DFT results

Q: What does r²SCAN give for AuSb2 (Pa-3) (wavelength: 633, thickness: 10)?
A: The color coordinate b* is -2, the CIELAB chroma C*ab is 2, the total solar absorptance of a smooth, flat surface is 36 %, the light transmittance τv of a layer of thickness 10 nm under daylight illumination is 14 %, the bandwidth of hyperbolic dispersion is 0.00 eV and the polarization contrast in reflectance at 633 nm is 0 points.

Task: estimate the r²SCAN result for the (211) face of ThPd6O8 (Fm-3m).
Answer: work function Φ 4.97 eV

Task: estimate the r²SCAN result for Mn2Sr2OSe2F2 (I4/mmm).
Answer: formation energy from the elements -2.59 eV atom⁻¹

Q: What does HSE06 give for SrIn2O4 (Fd-3m)?
A: The theoretical direct gap Eg^dir is 3.33 eV, the theoretical E_gap with SO coupling is 3.33 eV, the calculated density is 6.00 g/cm3 and the E_hull (compound itself excluded from the hull) is 33 meV per atom.
When SrIn2O4 (tunnel structure, Pnma) is measured, the band gap is 3.6 eV.

Q: What does r2SCAN+rVV10 give for Sn2Zn4SeS3Cl8 (P2/c)?
A: The bulk modulus is 23 GPa.

Task: estimate the r2SCAN+rVV10 result for In2HgS3I2 (C2).
Answer: theoretical VBM–CBM gap 1.65 eV

Task: estimate the r2SCAN+rVV10 result for CaPb4Se5 (I4/m).
Answer: formation energy from the elements -0.99 eV atom⁻¹

Task: estimate the HSE06+D3 result for CdCl2 (P-3m1).
Answer: theoretical direct gap Eg^dir 5.08 eV and calculated density 4.18 g/cm3
In experiments on CdCl2 (R-3m), the band gap is 6.4 eV (single crystal, near-normal-incidence reflectance) and the density is 4 g/cm³ (298 K).

Q: What does r²SCAN give for the (100) face of Sc2ZnO4 (Fd-3m)?
A: The γ_surf is 1.25 J/m2.

Task: estimate the r2SCAN+rVV10 result for Co5Ta2Ti3Li3Ge5 (C2).
Answer: modulus of rigidity 106 GPa and Young's modulus of elasticity 265 GPa

Task: estimate the r2SCAN+rVV10 result for the (001) face of NOBF4 (P2_12_12_1).
Answer: γ_surf 0.22 J/m2

Q: What does r²SCAN give for Al3Ca (P6_3/mmc)?
A: The magnetic moment is 0.00 μB/atom.

Q: What does r²SCAN give for Ga3InN4 (Pmn2_1)?
A: The formation energy from the elements is -0.50 eV atom⁻¹.

Task: estimate the r²SCAN result for Al6ZrY (P4/mmm).
Answer: cell volume per atom 18.0 Å³ per atom

Q: What does r²SCAN give for La8Ge10Si8O13 (P-3m1)?
A: The modulus of rigidity is 55 GPa and the Young's modulus of elasticity is 139 GPa.

Q: What does r2SCAN+rVV10 give for LuPtN (F-43m)?
A: The calculated density is 14.35 g/cm3, the E_hull (compound itself excluded from the hull) is 913 meV per atom, the cohesive energy per atom is 5.72 eV atom⁻¹ and the DOS at the Fermi level is 0.23 per eV per atom.

Task: estimate the r²SCAN result for Ge4Mo3N9 (Pm).
Answer: formation energy from the elements -0.34 eV atom⁻¹

Q: What does r2SCAN+rVV10 give for SbOCl (P4/nmm)?
A: The formation energy from the elements is -1.31 eV atom⁻¹.
When SbOCl (monoclinic, P21/c) is measured, the formation enthalpy is -380 kJ/mol (298 K).

Task: estimate the r2SCAN+U result for LuTiO3 (Pnma).
Answer: max. atomic moment 0.68 Bohr magnetons, spontaneous magnetization 0.21 T and ferromagnetic stabilization energy relative to the lowest competing magnetic order 4 meV per magnetic atom

Q: What does r2SCANh give for Hf4BaRb2Ge3O16 (Cm)?
A: The theoretical direct gap Eg^dir is 4.84 eV, the calculated density is 4.64 g/cm3 and the E_hull (compound itself excluded from the hull) is 97 meV per atom.

Q: What does r²SCAN give for Hf2WB6 (R-3m)?
A: The formation energy from the elements is -0.74 eV atom⁻¹.

Q: What does r²SCAN give for the (10-11) surface of Hf3O (R-3c)?
A: The γ_surf is 2.24 J/m2.

Task: estimate the r2SCAN+U result for NiSiO3 (R-3).
Answer: formation energy from the elements -2.28 eV atom⁻¹

Q: What does r2SCAN+rVV10 give for ScSbS3 (P2_1/m)?
A: The cell volume per atom is 23.2 Å³ per atom.

Q: What does an independent-particle absorption spectrum (r2SCAN+rVV10, shifted to HSE06's gap) give for stannite-type CdCu2GeTe4?
A: The theoretical optical absorption edge minus bandgap is 0.08 eV, the birefringence at a wavelength of 589 nm is 0.187 and the refractive index n (λ = 589 nm) is 2.97.

Q: What does r²SCAN give for Pd2NaTe3 (R3m)?
A: The calculated density is 6.93 g/cm3, the E_hull (compound itself excluded from the hull) is 54 meV per atom, the cohesive energy per atom is 3.18 eV atom⁻¹ and the DOS at the Fermi level is 0.54 per eV per atom.

Task: estimate the r2SCAN+U result for V2Cu2Tl3O8 (P-1).
Answer: max. atomic moment 0.68 Bohr magnetons, spontaneous magnetization 0.00 T and ferromagnetic stabilization energy relative to the lowest competing magnetic order -1.7 meV per magnetic atom

Q: What does strained cells' stresses (r2SCAN) give for Te8S (C2) (temperature: 600, bands: hse06, carriers: holes, doping: 19)?
A: The longitudinal elastic stiffness given to AMSET is 29 GPa.

Task: estimate the r²SCAN result for Mg2SeS (R-3m).
Answer: modulus of rigidity 51 GPa and Young's modulus of elasticity 124 GPa

Q: What does r²SCAN give for WC-type RuB (spin-orbit: if heavy)?
A: The electrical resistivity due to phonon scattering at 300 K in the direction of highest conductivity (r²SCAN plus any spin-orbit coupling correction) is 4.98 μΩ-cm, the resistivity anisotropy ρ_max/ρ_min (r2SCAN, with any spin-orbit correction) is 3.69, the ρph(77 K) from Ziman's formula (r2SCAN, with any SOC correction) is 0.42 μΩ-cm, the phonon-limited TCR at 300 K (r2SCAN, including any SOC correction) is 0.445 % per K, the r2SCAN Drude scattering time τ of electrons at 300 K, including any SOC correction is 20.8 fs and the plasma frequency ωp (r²SCAN, with any spin-orbit correction) is 5.98 eV.

Task: estimate the r2SCAN+rVV10 result for Ge2SeS (P2_1/m).
Answer: modulus of rigidity 19 GPa and Young's modulus of elasticity 46 GPa

Task: estimate the r2SCAN+rVV10 result for Sc3S4 (I4/mmm).
Answer: magnetic moment 0.00 μB/atom